Computed values

tetragonal Be1 Mg1 P4 Si2 in I-4, tetragonal, temperature: 600, carriers: electrons, doping: 19 by r2SCAN meta-GGA => AMSET-calculated n-type mobility at 600 K along the axis with the second-highest mobility 150 cm² V⁻¹ s⁻¹, relative contribution of polar optical phonons to electron scattering in the pure crystal at 600 K 88 %, polar optical phonon scattering rate of electrons in the pure crystal at 600 K 29.6 per ps, electron mobility at n = 10¹⁹ cm⁻³ and 600 K (AMSET) 71 cm² V⁻¹ s⁻¹, electron conductivity σ_n at 600 K (10¹⁹ electrons/cm³, AMSET) 114 S/cm, AMSET power factor at 600 K and optimal electron doping along the most favourable axis 29.8 μW/(cm K²)
tetragonal Co1 Ga8 Lu2 in P4/mmm, tetragonal by r2SCAN meta-GGA => root mean square Fermi velocity 7.40 10⁵ m/s, Drude plasma frequency for E ∥ a 5.84 eV, unscreened plasma frequency along b 5.84 eV, ω_p (E ∥ c) 3.54 eV
WRh6Sn in P4/mmm by the Boltzmann equation for a metal (on r2SCAN's electron-phonon coupling, with PBEsol's spin-orbit correction) => conduction-electron mean free path at 300 K calculated with r2SCAN plus any correction for spin-orbit interaction 6.9 nm, resistivity due to phonon scattering at 300 K, calculated with the r2SCAN functional and any correction for spin-orbit interaction 19.55 μΩ·cm, 300 K resistivity of 8-nm-wide square nanowires from r2SCAN, corrected for spin-orbit interaction where applicable 31.1 μΩ·cm, r2SCAN Drude scattering time τ of electrons at 300 K, including any SOC correction 13.5 fs, ρ_max/ρ_min over crystal directions 1.44, phonon-limited resistivity along the most conductive direction at 300 K 17.56 μΩ·cm
tetragonal Ag2 Ga1 Se4 Tl1 in I-4, tetragonal by HSE06 hybrid DFT => calculated electronic band gap 0.7 eV
RaAl(BO3)F2 in P-62c, (10-10) surface by r2SCAN meta-GGA => specific surface energy 0.8 J/m2
β-gallium oxyhydroxide by r2SCAN's bands fitted to HSE06's (with spin-orbit coupling) => bandgap of the input band structure (HSE06 with SOC) 5.30 eV
(021)-oriented orthorhombic Bi2 Ca3 O1 surface in Cmcm, orthorhombic by r2SCAN+rVV10 => E_vac − E_F 3.9 eV
tetragonal Er5 P4 S1 in I4/m, tetragonal by r2SCAN meta-GGA => bulk modulus K 98 GPa
cubic Te1 V3 in Pm-3n, cubic by r2SCAN meta-GGA => transport spin polarisation P_t (negative for minority spin) 0.00 %, lowest plasma frequency ω_p along any direction 3.80 eV, ħω_p (largest principal component) 3.80 eV, ρλ 12.6 10⁻¹⁶ Ω m², product of bulk resistivity and mean free path along the most favourable axis 12.6 10⁻¹⁶ Ω m², resistivity times electron mean free path along the axis where the product is largest 12.6 10⁻¹⁶ Ω m²
MgP2 in Pna21 by r2SCAN+rVV10 => rigidity modulus 24 GPa, E-modulus 63 GPa
rhombohedral Fe4 Ni1 in R-3m, rhombohedral by r2SCAN meta-GGA => density ρ 8.06 g cm⁻³, energy above the lowest-energy combination of other phases 21 meV/atom, cohesion energy 4.69 eV per atom, N(E_F) 0.59 per eV per atom
monoclinic Ag1 Ta2 Te4 in Pm, monoclinic by r2SCAN+rVV10, harmonic => min. optical phonon freq. at Γ (DFT-r2SCAN, neg. if imag.) 47 cm⁻¹, largest vibrational wavenumber at the Brillouin-zone centre (r2SCAN, LO shift omitted) 217 cm⁻¹, minimum r2SCAN phonon frequency at cell-doubling zone-boundary points (negative if imaginary) 5 cm⁻¹, wavenumber of the largest imaginary mode at the r²SCAN level (written as negative, 0 if absent) 0 cm⁻¹, upper limit of the r2SCAN phonon spectrum 217 cm⁻¹, mean vibrational frequency from the r²SCAN functional 120 cm⁻¹
orthorhombic bismuth manganite by r2SCAN+U => calculated minimum vertical gap between the valence and conduction bands 0.42 eV [measured: BiMnO3 (monoclinic distorted perovskite, C2/c): band gap = 0.9 eV (powder, soft X-ray emission and absorption)]
monoclinic As4 S3 Y8 in C2/m, monoclinic by r2SCAN meta-GGA => magnetization M 0.0 μB per atom
rhombohedral In10 Mg1 O16 in R3m, rhombohedral by r2SCAN meta-GGA => volume per atom 14 Å³/atom
orthorhombic As1 Ga1 Se3 in Cmc2₁, orthorhombic by MPB, on r2SCAN with the gap of HSE06 (remark: the shortest wavelength that was tried) => min. wavelength for anomalous dispersion (negative β_2) in a waveguide 1667 nm
cubic Ga1 Pt1 Sn1 in F-43m, cubic by Eliashberg theory (on r2SCAN's linear response, with PBEsol's spin-orbit correction) => Sommerfeld coefficient γ (r2SCAN, SOC-corrected where applicable) 3.21 mJ/(mol K²), anisotropic Eliashberg T_c (r2SCAN, with any spin-orbit correction) 0.6 K, total EPC strength 0.47, T_c (isotropic Migdal–Eliashberg) 0.6 K, London magnetic penetration depth of the defect-free crystal (r2SCAN plus any SOC correction) 37 nm, clean-limit coherence length (r2SCAN, with any SOC correction) 1660 nm
tetragonal Au1 Pb4 Pd1 in I422, tetragonal by Eliashberg theory (on r2SCAN's linear response, with PBEsol's spin-orbit correction) => Sommerfeld coefficient γ (r2SCAN, SOC-corrected where applicable) 10.68 mJ/(mol K²), anisotropic Eliashberg T_c (r2SCAN, with any spin-orbit correction) 3.2 K, EPC constant λ (r2SCAN, SOC-corrected where applicable) 0.95, isotropic Eliashberg T_c (r2SCAN, SOC-corrected where applicable) 3.2 K, spread of the SC gap Δ(k) over the FS (r2SCAN, incl. any SOC correction) 17 %, London magnetic penetration depth of the defect-free crystal (r2SCAN plus any SOC correction) 61 nm
TlTi3S6 in P-3m1 by r2SCAN meta-GGA => calculated electronic band gap 0.0 eV
orthorhombic Ge1 O4 Ti1 in Cmmm, orthorhombic by an optimally tuned hybrid with spin-orbit coupling => calculated electronic band gap 3.4 eV
trigonal calcium magnesium nitride (CaMg₂N₂) in P-3m1, trigonal by r2SCAN meta-GGA => volume per atom 13 Å³/atom
trigonal lithium zirconium nitride (Li₂ZrN₂) in P-3m1, trigonal by r2SCAN meta-GGA => bulk modulus K 143 GPa
Ba2HfO4 in I4/mmm by BSE on r2SCAN => linear dichroism in O K-edge XAS 1.17 Mb, energy of the first O K-edge peak below the conduction band minimum (BSE) -0.1 eV
cubic iron orthogermanate (Fe₂GeO₄) in Fd-3m, cubic by HSE06 hybrid DFT => Λ at κ_cum/κ_L = 0.5 (HSE06 phonon BTE, 300 K) 40.4 nm, 4-phonon scattering normalised by total scattering for heat-transporting modes at 300 K (phonon Boltzmann equation, HSE06 hybrid DFT) 3.4 %, HSE06 isotope effect P = κ_pure/κ_nat − 1 on the lattice thermal conductivity at 300 K 0.74 %
rhombohedral Ba1 Ni4 O8 in R-3m, rhombohedral by r2SCAN+U => rigidity modulus 46 GPa, E-modulus 118 GPa
orthorhombic Ba3 In4 Pt4 in Immm, orthorhombic by PBEsol with the coupling to phonons => electronic heat capacity coefficient γ_el 12.64 mJ/(mol K²)
cubic Hf1 Mg1 Pt2 in Fm-3m, cubic by r2SCAN meta-GGA => magnetization M 0.0 μB per atom
Ca2Ta2O7 in C2/m by HSE06 hybrid DFT => calculated minimum vertical gap between the valence and conduction bands 6.43 eV
tetragonal B1 Cu2 In1 Se4 in I-4, tetragonal, temperature: 300 by Boltzmann equation in PBEsol => directionally averaged lattice thermal conductivity κ_l at 300 K from the phonon BTE with PBEsol force constants 3.59 W/m·K, lattice thermal conductivity along the least conductive direction at 300 K (BTE, PBEsol) 3.38 W/m·K, max/min anisotropy ratio of κ_lat at 300 K from Boltzmann transport calculations using the PBEsol functional 1.09, mean relative phonon linewidth at 300 K (BTE, PBEsol) 2.36 %, interband tunnelling share of κ_lat at 300 K (Boltzmann equation, PBEsol functional) 3.61 %
monoclinic Al1 Ca3 N3 in P2₁/c, monoclinic, temperature: 300, mass of: Al, mass: 181.0 by Boltzmann equation in the hybrid HSE06, with Al's mass set to 181 => coherence fraction κ_C/κ_L at 300 K (HSE06 phonon BTE, one element's mass changed) 17.49 %, four-phonon scattering fraction for heat-carrying phonons at 300 K (BTE, HSE06, one element's mass changed) 8.6 %, MFP above which phonons carry half of the heat at 300 K (HSE06 Boltzmann transport, mass of one element altered) 28.9 nm, κ_lat(300 K) along the a axis from the BTE with HSE06 force constants and mass substitution on one element 3.30 W/m·K, lattice thermal conductivity along the b axis at 300 K from the Boltzmann transport equation in HSE06 with the atomic mass of one element changed 3.28 W/m·K, lattice thermal conductivity along the c axis at 300 K (BTE, HSE06) with the atomic mass of one element altered 3.45 W/m·K
(112)-oriented orthorhombic N2 W1 Y1 surface in Pnma, orthorhombic by r2SCAN meta-GGA => specific surface energy 1.8 J/m2
Cu2Ga2Te3S in C2, gap: own, wavelength: 589, thickness: 500 by r2SCAN meta-GGA => calculated absorption onset relative to the band gap 0.12 eV, calculated E_P at the smallest direct gap 2.11 eV, refractive index at 589 nm 3.65, birefringence at 589 nm 0.147